Within DFT-LDA, orthorhombic Ag2FeLa5 (Pbam) is found to have a theoretical band gap of 0.00 eV.
Mg at the Zn position (next to 2 Pd and 10 Zn) in tetragonal Zn8Pd (I4/mmm) (1/24 substitution) was studied in r²SCAN+D3(BJ)-ATM, where its substitution energy equals -0.13 eV.
Within optPBE-vdW, F substituting for O in NaBa3BiO6 (R-3c) (1 in 24) (remark: doubtful: it includes the strain energy of another functional's geometry) is found to have a substitution energy of -1.59 eV.
the Cu3Au-type Ir3V(311) surface (3.4 Å slab) was studied in DFT (PBEsol), where its density of states within about 0.2 eV of the Fermi level equals 1.458 states/eV per atom.
Gd at the Mo position (site 1 of 2) in hexagonal MoN (P63/mmc) (1/16 substitution) was studied in PET-OMat-S (machine-learned potential), where its substitution energy equals -0.90 eV.
A neutral S-on-Te antisite in a sheet of ordered GaTe0.5S0.5 (32 atoms per supercell) was studied in r2SCAN meta-GGA, where its height between the outermost atoms equals 5.215 Å, its mean outward shift of the defect site's first shell of neighbours equals -0.079 Å and its largest shift of a host atom equals 0.118 Å.
the rhombohedral CuSiAsS(11-20) surface (R3m) (9.4 Å slab) was studied in HISS, where its electron affinity equals 4.77 eV.
When undoped Lu2SiO5 (C2/c) is measured, the optical gap is 6.6 eV (8 K). Within DD-r²SCANH, Ce at the Lu position (site 2 of 2) in X1-Lu2SiO5 (1/8 substitution) (remark: doubtful) is found to have a theoretical widest gap near the Fermi level of 5.398 eV.
Within r2SCAN meta-GGA, orthorhombic ZnY3N (Cmcm) is found to have a density of states within about 0.4 eV of the Fermi level of 0.785 states/eV per atom.
Pb at the Ga position in orthorhombic GaSBr (Pmn21) (1/8 substitution) was studied in MS0, where its theoretical widest gap near the Fermi level equals 1.981 eV and its theoretical gap between filled and empty levels equals 0.451 eV.
Within DFT (PBEsol), a (11-20)-oriented film of InTi2N (around 9 Å in thickness, indices relative to the ordered structure's axes) is found to have a work function of 3.68 eV.
rhombohedral Fr2HCl (R-3m) was studied in PET-MAD-S 1.6 (machine-learned potential), where its volume equals 37.5 Å³/atom.
Within r2SCAN meta-GGA, trigonal In2SrGe2O8 (P-3) is found to have a volume of 16.9 Å³/atom.
Within HSE06 hybrid DFT, the tetragonal Ga4Ti2Ca(100) surface (I4/mmm) (6.8 Å slab) is found to have a theoretical band gap of 0.00 eV.
the monoclinic RuSr3C4(010) surface (C2/m) (5.6 Å slab) was studied in r²SCAN+SOC, where its density of states within about 0.2 eV of the Fermi level equals 0.456 states/eV per atom.
Within r2SCAN meta-GGA, a (10-11)-oriented film of LaMg2As2 (~10 Å thick, indexed on the ordered crystal's axes, outermost As replaced by Sb) is found to have a theoretical band gap of 0.00 eV.
the trigonal SrSbAsO6(11-20) surface (P312) (5.1 Å slab) was studied in HSEsol (remark: doubtful: it includes the strain energy of another functional's geometry), where its surface energy equals 0.97 J/m2.
the monoclinic SnAu3Ag(110) surface (C2/c) (9.1 Å slab) was studied in DFT (PBEsol), where its work function equals 4.70 eV.
rhombohedral ordered Cd0.5Zn0.5S0.75Se0.25 (R3m) was studied in HSE06 hybrid DFT, where its energy of formation equals -0.83 eV/atom.
monoclinic ordered Hf0.25Zr0.25Ti0.5SSe (C2/m) was studied in TPSS (remark: doubtful: it includes the strain energy of another functional's geometry), where its energy of formation equals -1.34 eV/atom.
A neutral N vacancy (next to 3 Ge) in tetragonal ZrGe5N8 (I-4) (28 atoms per supercell) was studied in r²SCAN+D3(BJ), where its net spin moment of the cell equals 1 μB and its largest spin moment on one atom equals 0.126 μB.
the tetragonal Fe2Sr2BaO6(101) surface (I4/mmm) (3.8 Å slab) was studied in HSE06 hybrid DFT (remark: not the ground state; doubtful: this k-mesh is coarse for a metal), where its ionization energy equals 5.38 eV.
the hexagonal FeVSb(11-20) surface (P63/mmc) (8.7 Å slab) was studied in PBEsol+DMFT, where its largest lasting moment of a d shell in the paramagnet equals 2.015 μB and its largest instantaneous moment of a d shell equals 2.442 μB.
ZrVN2 (P4/mmm) was studied in PBEsol+DMFT, where its largest lasting moment of a d shell in the paramagnet equals 2.361 μB and its largest instantaneous moment of a d shell equals 2.645 μB.